Crystal, Space group, System, Functional, Result, experimental value
Ag, Fm-3m, -, r²SCAN, average volume per atom 17.3 Å³ per atom, volume = 17.06 Å³/atom (diffraction)
tetragonal ZnNi₂Sc, "P4/mmm, #123", constrained to the TiNi₂Zn lattice, GGA-PBEsol, DOS within ~0.2 eV of E_F 0.478 states/eV per atom; mean Fermi velocity ⟨v_F⟩ 4.379 10⁵ m/s; G_Hill 49.13 GPa; Young's modulus (Voigt–Reuss–Hill average) 135.7 GPa; c11 209.9 GPa; c12 192.1 GPa, -